DFT results

Task: estimate the PBEsol result for the Pt-Cu compound PtCu (space group C2, #5).
Answer: mass per unit volume 16.05 g/cc, ⟨d_NN⟩ 2.634 Å, unit-cell parameter a 4.594 Å, b lattice parameter 8.034 Å, length of lattice vector c 4.592 Å and interaxial angle β in the conventional cell 108.7 °
Experimentally, PtCu (hongshiite, R-3m) has a density of 15.75 g/cm³.

Q: What does LDA give for SnMoSSe3 (space group P3m1, #156)?
A: The DOS near E_F (about ±0.2 eV) is 0.364 states/eV per atom.

Task: estimate the PET-OMat-S (machine-learned potential) result for the Li-Pd compound Li2Pd (space group P6/mmm, #191) (remark: without LO-TO splitting).
Answer: ω_max(Γ) 469 cm^-1

Task: estimate the PBEsol result for wurtzite LiBr (space group P6_3mc, #186).
Answer: K_0 21 GPa
Experimentally, LiBr (Fm-3m) has a bulk modulus of 24.7 GPa.

Q: What does SCAN give for V2N (space group P42/mnm)?
A: The DOS near E_F (about ±0.2 eV) is 0.846 states/eV per atom.

Q: What does MACE-MPA-0+D3(BJ) (machine-learned potential) give for HfZrO4 (hafnium zirconium oxide) (space group Pmmn, #59)?
A: The ΔE_f is -3.66 eV atom⁻¹.

Task: estimate the LDA result for the Ir-Ag compound Ir3Ag (space group Cmmm, #65).
Answer: DOS near E_F (about ±0.2 eV) 1.548 states/eV per atom and mean Fermi speed 3.211 10⁵ m/s

Q: What does GLLB-SC give for W2Mo2Se7Te (space group P3m1) (-4.5% biaxial strain in the (0001) plane)?
A: The electron band mass is 0.40 m_0.

Q: What does PET-MAD-S 1.6 (machine-learned potential) give for Au4InBi (space group R3) (-3% uniaxial strain along [0001])?
A: The average volume per atom is 20.9 Å³/atom.

Task: estimate the PBEsol result for AlGaAs2 (aluminum gallium arsenide) (space group F-43m, #216).
Answer: mass per unit volume 4.486 g/cc, ⟨d_NN⟩ 2.455 Å and unit-cell parameter a 11.35 Å

Task: estimate the PET-OMAD-S (machine-learned potential) result for B20 CoSi (space group P2_13, #198) ((001) in-plane biaxial strain of -0.5%) (remark: without LO-TO splitting).
Answer: ω_max(Γ) 440 cm^-1
Experimentally, unstrained CoSi (B20 cubic, P213) has a highest zone-centre phonon of 423.4 cm⁻¹ (single crystal, 40 K, inelastic neutron scattering).

Task: estimate the WC result for rock-salt ErS (-1.2% [001] uniaxial strain) (remark: not the ground state).
Answer: magnetic moment per atom 1.10 Bohr magnetons per atom

Q: What does PET-MAD-S 1.6 (machine-learned potential) give for YSc4N5 (yttrium scandium nitride) (space group R-3m, #166) ((10-10) in-plane biaxial strain of -1.6%)?
A: The E_strained − E_unstrained is 8.640 meV per atom and the average of the two in-plane principal stresses (tension taken as positive) is -7.504 GPa.

Task: estimate the HSE06 result for TiO2 (titanium oxide) (space group P4_2/nmc, #137) (at a pressure of 4 GPa).
Answer: computed band gap 3.97 eV
In the lab, TiO2 (phase not stated) at ambient pressure shows a band gap of 3.0 eV (298 K).

Q: What does LDA give for Ba2ZrTiSe6 (barium zirconium titanium selenide) (space group Pmm2, #25) (at a pressure of 6 GPa) (remark: doubtful: the k-mesh, or the interpolation on it, may be too coarse)?
A: The DOS near E_F (about ±0.2 eV) is 0.153 states/eV per atom.

Task: estimate the PET-OMat-S (machine-learned potential) result for SnGeN2 (space group Ima2, #46) ((010) in-plane biaxial strain of -1.5%).
Answer: E_strained − E_unstrained 4.331 meV per atom and average of the two in-plane principal stresses (tension taken as positive) -3.356 GPa

Task: estimate the PBEsol result for In4Ga2P3As3 (space group Cm, #8) ((001) in-plane biaxial strain of -0.5%).
Answer: maximum first-shell bond length around indium 2.614 Å and lattice strain perpendicular to the (001) planes 0.336 %

Q: What does SevenNet-l3i5 (machine-learned potential) give for Co3N (space group P6322)?
A: The ΔE_f is 0.01 eV atom⁻¹.

Task: estimate the PBEsol result for PtNi3Al4 (space group P4/mmm) (-4.5% uniaxial strain along [110]).
Answer: average volume per atom 12.2 Å³/atom

Task: estimate the PBE result for the Sc-Mn-Sn compound ScMn6Sn6 (space group P6/mmm, #191) (↑↓↑↓ spin stacking of (10-11) planes).
Answer: magnetic moment per atom 0.00 Bohr magnetons per atom

Q: What does r2SCAN+rVV10 give for AlB3P4 (space group P-6m2)?
A: The computed E_g^dir is 0.972 eV.

Q: What does r²SCAN give for MgCdTe2 (magnesium cadmium telluride) (space group P4/mmm, #123) (-1.5% uniaxial deformation along [001], cell otherwise fixed) (remark: without LO-TO splitting)?
A: The ω_max(Γ) is 165 cm^-1.

Q: What does PBEsol give for zinc-blende AlP?
A: The ΔE_f is -0.58 eV atom⁻¹.
In experiments on AlP (F-43m), the formation enthalpy is -39.3 kcal/mol (298 K).

Q: What does GFN1-xTB (tight binding) give for In5BN6 (space group Cm, #8)?
A: The lowest optical phonon frequency at Γ (imaginary shown as negative) is -516.9 cm^-1.